First-principles data

Hf<sub>2</sub>ZrCN<sub>2</sub> (P-3m1)
functional: PET-OMat-S (machine-learned potential)
elastic constant C44: 165.2 GPa
Poisson's ratio (Hill average): 0.242
longitudinal speed of sound in a polycrystal: 6.286 km/s
transverse speed of sound in a polycrystal: 3.668 km/s
elastic Debye temperature: 527.3 K

ordered Mo<sub>0.25</sub>W<sub>0.75</sub>S<sub>2</sub> (R3m), (0001) plane strained biaxially by -1.5%
functional: LDA
energy relative to the unstrained cell: 7.740 meV/atom
mean in-plane stress, positive in tension: -5.021 GPa

Al<sub>3</sub>Sb<sub>2</sub>P (Cmc2<sub>1</sub>)
functional: HSE06@PBE
calculated smallest direct gap: 2.004 eV

SiGe (P3m1)
functional: GFN1-xTB (tight binding)
elastic constant C33: 149.6 GPa
elastic constant C44: 29.45 GPa

Mo<sub>2</sub>Al<sub>3</sub> (I4/mmm)
functional: PBE
resistivity times mean free path, ρλ (in the basal plane): 11.79 10⁻¹⁶ Ω m²
resistivity times mean free path, ρλ (along c): 15.42 10⁻¹⁶ Ω m²
Poisson's ratio (Hill average): 0.317

Se (Pm-3m)
functional: PBE+D3(BJ)
density of states within about 0.2 eV of the Fermi level: 0.479 states/eV per atom
mean Fermi velocity: 16.35 10⁵ m/s
energy relative to the P3121 structure: 104.9 meV/atom

Re<sub>2</sub>MoO<sub>9</sub> (P4/mmm)
functional: CHGNet 0.3.0 (machine-learned potential)
shear modulus (Hill average): 95.51 GPa
Young's modulus (Hill average): 246.4 GPa
elastic constant C11: 510.4 GPa
elastic constant C12: 52.96 GPa
elastic constant C13: 41.15 GPa
elastic constant C33: 472.3 GPa

ZrSn<sub>3</sub>S<sub>8</sub> (R-3m), (0001) plane strained biaxially by +0.75%
functional: r2SCAN
mean electron effective mass: 0.47 m_e

RuNi3CuAl5 (P4mm)
functional: r2SCAN
volume: 12.3 Å³/atom

hcp Cu (P6<sub>3</sub>/mmc)
functional: PBE
remark: without LO-TO splitting
highest zone-center phonon frequency: 240 cm-1

ordered Sn<sub>0.5</sub>Ge<sub>0.25</sub>Si<sub>0.25</sub> (P3m1), (0001) plane strained biaxially by +0.75%
functional: GFN1-xTB (tight binding)
remark: without LO-TO splitting
highest zone-center phonon frequency: 350 cm-1

YScInN<sub>3</sub> (P3m1), +1.2% shear deformation between [11-20] and [0001]
functional: AM05
remark: doubtful
hole mass (harmonic mean over directions): 0.528 m_e

InAl<sub>2</sub>P<sub>2</sub>As (P3m1)
functional: PET-OMat-S (machine-learned potential)
formation energy: -0.42 eV/atom

ordered KTa<sub>0.5</sub>Nb<sub>0.5</sub>O<sub>3</sub> (R3m)
functional: HSE06@PBE
calculated band gap: 3.85 eV
lab value: KTa0.5Nb0.5O3 (alloy): band gap = 3.6 eV

CrMnTe<sub>2</sub> (Pmma), from an orthorhombic Pmc2_1 starting model
functional: MACE-MPA-0 (machine-learned potential)
remark: doubtful: it relaxed to a cell whose proportions differ from the given one's by over 8%
formation energy: -0.10 eV/atom

BaCoOSe (Cmcm)
functional: PBEsol
volume: 19.7 Å³/atom

Fe<sub>3</sub>Co<sub>4</sub> (R-3m)
functional: optB88-vdW
remark: doubtful: it includes the strain energy of another functional's geometry
formation energy: 0.18 eV/atom

FeRuTe2Se2 (P2/m)
functional: PET-OMat-S (machine-learned potential)
bulk modulus: 113 GPa

MnS<sub>2</sub> (R-3m)
functional: LDA (VWN)
net magnetic moment: 0.90 μB/atom

TaVMo<sub>2</sub>O<sub>11</sub> (R3m), lattice fixed to that of TaNbMo<sub>2</sub>O<sub>11</sub>
functional: HSE06
calculated smallest direct gap: 2.420 eV

tetragonal WSi2 (I4/mmm), +2.4% uniaxial strain along [110]
functional: AM05
density of states within about 0.2 eV of the Fermi level: 0.085 states/eV per atom

LiHV<sub>2</sub>O<sub>6</sub> (R3)
functional: PBEsol
remark: doubtful
hole mass (harmonic mean over directions): 2.993 m_e

WMo2S4TeSe, sheet, -1.5% biaxial strain in its plane
functional: PBEsol
mean distance to the nearest neighbour: 2.427 Å
height between the outermost atoms: 3.740 Å
shortest distance from Mo to its first shell of neighbours: 2.368 Å
longest distance from Mo to its first shell of neighbours: 2.699 Å

LiLaTi<sub>2</sub>O<sub>6</sub> (I-42m)
functional: PBEsol
lowest optical phonon at the zone centre (negative if imaginary): -165.8 cm⁻¹
mean electronic relative permittivity: 6.693
long-wavelength refractive index (mean over directions): 2.587
birefringence (extraordinary less ordinary index): 0.028

ordered Hf<sub>0.5</sub>Ti<sub>0.5</sub>N (P-6m2)
functional: PBE
remark: without LO-TO splitting
highest zone-center phonon frequency: 666 cm-1

Mo4GaSe8 (F-43m)
functional: PBEsol
lattice constant a: 10.13 Å
density: 6.943 g/cm³
mean distance to the nearest neighbour: 2.442 Å
lab value: a = 10.165 Å (100 K, diffraction)

Mg2AuCu3 (R-3m), +1.5% biaxial strain in the (0001) plane
functional: EAM (force field)
volume: 16.4 Å³/atom

ordered In<sub>0.25</sub>Ga<sub>0.5</sub>Al<sub>0.25</sub>As (Cm), lattice fixed to that of InGa<sub>2</sub>AlP<sub>4</sub>
functional: HSE03
calculated smallest direct gap: 1.389 eV

Al<sub>3</sub>BN<sub>4</sub> (P-43m)
functional: PBE+D3(BJ)
mean electronic relative permittivity: 4.859

KScTi<sub>2</sub>O<sub>6</sub> (Amm2)
functional: MACE-MPA-0 (machine-learned potential)
volume: 12.3 Å³/atom

TiBr3, sheet, -0.75% biaxial strain in its plane
functional: PBEsol
largest spin moment on one atom: 0.736 μB
energy relative to the unstrained cell: 0.956 meV/atom
mean in-plane stress, positive in tension: -0.299 N/m

YIn5N6 (P2/m)
functional: LDA
remark: doubtful: it includes the strain energy of another functional's geometry
formation energy: -0.35 eV/atom